formula	symmetry	system	theory	remark	result	experimental value
trigonal Al7 Mo1 Ni3 W1	P312, no. 149	-	DFT (PBE)	-	V/N 14 Å³ per atom	-
ordered W0.5Mo0.5S2	-	nanosheet	HSE06@PBE	-	calculated min. direct gap 2.262 eV	-
tetragonal As1 Mg2 P1 Sr1	P4mm, no. 99	-	r2SCAN meta-GGA	-	direction-averaged hole mass mh (harmonic mean) 0.643 m_e	-
orthorhombic C1 Fe2 Si1 Tb1	Cmcm, no. 63	-	DFT (PBE)	4f levels left out	calculated Eg sampled on the k-grid (possibly larger than the full-zone gap, set to 0 when less than 0.1 eV) 0.00 eV	-
MgCdHgSe3	P3m1	-0.8% biaxial strain in the (11-20) plane	mBJ	-	direction-averaged hole mass mh (harmonic mean) 0.350 m_e	-
monoclinic In3 S1 Se1 Te1	Cm, no. 8	at p = 4.5 GPa	PBE+D3(BJ)	doubtful: the gap is so narrow that the bands may be inverted	effective mass of electrons 0.10 m_e	-
SnAl2	Immm	at 4 GPa	WC	-	density of states N(E) averaged over approximately EF ± 0.2 eV 0.431 states/eV per atom; average vF 14.44 10⁵ m/s	-
tetragonal H8 In1 N4 Rb1	P4/n, no. 85	(001)-plane biaxial strain: -1.5%	DFT (PBEsol)	-	strain component in the direction normal to (001) 1.206 %	-
orthorhombic ordered Ta0.5Nb0.5N	Pmma, no. 51	-	vdW-DF	-	density of states N(E) averaged over approximately EF ± 0.2 eV 0.181 states/eV per atom	-
L21 AuAgZn2	-	-	PBEsol+SOC	doubtful: it includes the strain energy of another functional's geometry	formation energy per atom -0.1 eV atom⁻¹	-
Nb1 Te4 W1	-	nanosheet	DFT (PBE)	-	work function φ 4.9 eV	-
S1 Se1 Sn1	-	nanosheet, -1.2% uniaxial strain along the shortest lattice vector	DFT (PBEsol)	doubtful	CBM depth below vacuum 5.4 eV	-
tetragonal magnesium tin nitride (MgSnN2)	P-4m2, no. 115	-	PET-OMat-S (machine-learned potential)	-	B0 121 GPa	-
monoclinic O6 Se2 Ti1	P21/c, no. 14	-	optB86b-vdW+U	-	calculated VBM–CBM gap 2.8 eV	-
trigonal ordered SnS0.5Se1.5	P3m1, no. 156	-	PBE+D3(BJ)	-	formation energy per atom -0.2 eV atom⁻¹	-
tetragonal As1 Cl1 Mn2	P4mm, no. 99	(001)-plane biaxial strain: +2.4%	DFT-LDA	-	largest atomic spin magnetic moment 3.369 Bohr magnetons	-
Ni3Si	Pm-3m	-1% biaxial strain in the (001) plane	GFN1-xTB (tight binding)	-	strain energy per atom 0.189 meV atom⁻¹; mean biaxial stress (tension positive) -0.772 GPa	-
1T-SnSe2	P-3m1	+2% biaxial strain in the (0001) plane, other dimensions held	HSE06+D3(BJ)	-	calculated min. direct gap 1.180 eV	unstrained SnSe2 (CdI2 type, P-3m1): smallest direct gap 1.97 eV (single crystal, 77 K, allowed direct transitions, optical absorption edge)
monoclinic O5 Sn1 W1	Pm, no. 6	+4.5% [001]/[010] shear strain	RPBE	doubtful: the cells may differ in a second way, such as a distortion that only some of them made, so their differences needn't come from the stated change	calculated VBM–CBM gap 0.7 eV	-
germanium-III	-	-	rev-vdW-DF2	-	relative energy (diamond lattice taken as zero) 98.72 meV atom⁻¹	-
MgZnO2	P-4m2	at 4 GPa	DFT (PBEsol)	-	V/N 12 Å³ per atom	-
TaNbC2	Imm2	-	DFT (PBEsol)	-	polycrystalline shear wave velocity 3.420 km s⁻¹; Debye characteristic temperature from elastic data 507.1 K	-
cubic cerium hexaboride (CeB6)	Pm-3m, no. 221	under uniaxial strain of +1% in the [111] direction	r2SCAN meta-GGA	-	lowest zone-centre optic mode frequency (negative when imaginary) 172.1 cm⁻¹	-
tetragonal Al3 Au1 La1	I4mm, no. 107	-	BLYP	-	V/N 22 Å³ per atom	-
rhombohedral sodium metaphosphate (NaPO3)	R3m, no. 160	-	optB88-vdW	-	V/N 14 Å³ per atom	NaPO3 (P21/c): volume 13.12 Å³/atom (diffraction)
trigonal Pb3 S1 Se2	P-3m1, no. 164	-	DFT (PBE)	-	calculated min. direct gap 0.271 eV	-
orthorhombic Ga2 In2 Sr1	Imm2, no. 44	biaxially strained by -2.4% in the (010) plane, cell otherwise fixed	PBE+D3(BJ)	-	calculated VBM–CBM gap 0.0 eV	-
trigonal Cu1 Ga1 In1 Na1 O4	P3m1, no. 156	-	SevenNet-0 (machine-learned potential)	-	lowest zone-centre optic mode frequency (negative when imaginary) -113.6 cm⁻¹	-
tetragonal Cl1 N1 Pt2	P-4m2, no. 115	(001)-plane biaxial strain: +1.6%	LAK	-	calculated VBM–CBM gap 0.0 eV	-
trigonal ordered Sc0.5Al0.5N	P3m1, no. 156	under uniaxial strain of +3.6% in the [11-20] direction	DFT (PBE)	-	lattice parameter a 3.352 Å; lattice parameter c 5.107 Å; density 3.272 g/cc; nearest-neighbor distance averaged over all atoms 1.951 Å; minimum distance from Sc to its nearest neighbors 2.035 Å; maximum first-shell Sc–neighbour separation r_max 2.169 Å	-
cubic scandium phosphide (ScP)	Fm-3m, no. 225	-	PET-OMat-S (machine-learned potential)	-	B0 91 GPa	-
rhombohedral Al1 Ga1 In2 O6	R3, no. 146	(0001)-plane biaxial strain: -2%	DFT (PBE)	-	lowest zone-centre optic mode frequency (negative when imaginary) 139.2 cm⁻¹; average high-frequency dielectric constant 4.368; polarization-averaged long-wavelength refractive index 2.090; double refraction (ne − no) -0.046	-